rhombohedral Ti-W-Co-Cu compound TiWCo9Cu (R3m, no. 160), +1.5% uniaxial strain along [1-100], other dimensions held; PET-OMat-S (machine-learned potential); energy relative to the unstrained cell 2.460 meV/atom; uniaxial stress, positive in tension 4.479 GPa
Sr4CuAuSb2 (P4/mmm); optB88-vdW; volume 30.4 Å³ per atom
AgTeS2 (Pmn21), at 4 GPa; HSE; density of states within about 0.2 eV of the Fermi level 0.130 states/eV per atom
CdI2-type SiS2, +2.25% shear strain between [0001] and [1-100]; rev-vdW-DF2; energy relative to the unstrained cell 0.305 meV/atom; shear stress 0.224 GPa
monoclinic Na2LiCa6N3Se3 (C2/m, no. 12); r²SCAN; lattice constant a 11.05 Å; lattice constant b 6.746 Å; lattice constant c 8.033 Å; density 3.186 g/cm³; mean distance to the nearest neighbour 2.415 Å; β of the conventional cell 94.86 °
tetragonal SiC (I-4, no. 82); GGA-PBEsol; shear modulus (Hill average) 149.9 GPa; Young's modulus (Hill average) 359.0 GPa; elastic constant C11 364.0 GPa; elastic constant C12 93.89 GPa; elastic constant C13 122.2 GPa [experimental value: SiC (alpha, P63mc): shear modulus = 186 GPa (293 K); SiC (hexagonal, P63mc): Young's modulus = 400 GPa]
C4H8I4Sn (P-421c), at 6 GPa; CHGNet 0.3.0+D3(BJ) (machine-learned potential); volume 13.9 Å³ per atom [experimental value: C4H8I4Sn (P-421c) at ambient pressure: volume = 19.25 Å³/atom (298 K, diffraction)]
tetragonal LiGa3As2Se2 (P-4m2, no. 115); r²SCAN; formation energy -0.74 eV per atom
ZnTe (P6422); GGA-PBEsol; volume 25.1 Å³ per atom [experimental value: ZnTe (F-43m): volume = 28.22 Å³/atom (diffraction)]
monoclinic Sc-Ni compound Sc5Ni (C2/m, no. 12), at 2 GPa; MS-B86bl; density of states within about 0.2 eV of the Fermi level 1.272 states/eV per atom
trigonal CaBeAsH (P3m1, no. 156), on the lattice of CaBePH; r²SCAN; elastic constant C13 40.46 GPa; elastic constant C33 128.3 GPa; elastic constant C44 66.17 GPa; Poisson's ratio (Hill average) 0.202; longitudinal speed of sound in a polycrystal 6.832 km/s; transverse speed of sound in a polycrystal 4.175 km/s
monoclinic ordered CsCuCdSe1.5S0.5 (Cm, no. 8), +2.25% uniaxial strain along [100]; SevenNet-l3i5 (machine-learned potential); energy relative to the unstrained cell 0.926 meV/atom; uniaxial stress, positive in tension 0.425 GPa
tetragonal Mn-Zn compound MnZn (P4/mmm, no. 123), spins up-up-down; GGA-PBEsol; density of states within about 0.4 eV of the Fermi level 1.006 states/eV per atom; spin polarisation near the Fermi level -20.77 %; largest spin moment on one atom 2.971 μB; energy relative to the parallel start 116.0 meV per Mn atom [experimental value: Mn0.50Zn0.50 (alloy, β1, CsCl type, Pm-3m): ordered moment = 3.4 μB (for Mn, canted, total Mn moment, neutron diffraction)]
tetragonal V-W-Ir compound V4WIr5 (P4/mmm, no. 123); GGA-PBEsol; formation energy -0.46 eV per atom
Ni5Ag3 (Fmmm), -3.6% uniaxial strain along [100]; LDA; density of states within about 0.2 eV of the Fermi level 1.515 states/eV per atom; spin polarisation near the Fermi level -65.42 %; largest spin moment on one atom 0.458 μB
AuTlI4 (C2/m), at 2 GPa; r²SCAN; volume 36.8 Å³ per atom